First-principles data

* NbAs (I41md): DFT-PBEsol bulk modulus K 178 GPa [experiment: bulk modulus = 180 GPa (tetragonal, high-pressure XRD)]
* trigonal InGaBP3 (P3m1, #156): DFT-PBEsol bulk modulus K 87 GPa
* cubic BaSnO3 (Pm-3m): DFT-PBEsol bulk modulus K 152 GPa [experiment: bulk modulus = 146 GPa (cubic, ceramic)]
* B3 BeTe, at 4 GPa: DFT (LDA) bulk modulus K 80 GPa [experiment: BeTe (zinc blende (B3), F-43m) at ambient pressure: bulk modulus = 66.8 GPa (powder, 300 K)]
* rhombohedral WSiC2 (R3m, #160): DFT-PBEsol bulk modulus K 234 GPa
* trigonal WZrN (P3m1, #156), on the lattice of ZrWC: DFT-PBEsol bulk modulus K 209 GPa
* orthorhombic Si2As2O (Cmc21, #36): DFT-PBEsol bulk modulus K 32 GPa
* hexagonal Hg2La (P6/mmm, #191): DFT-PBEsol bulk modulus K 63 GPa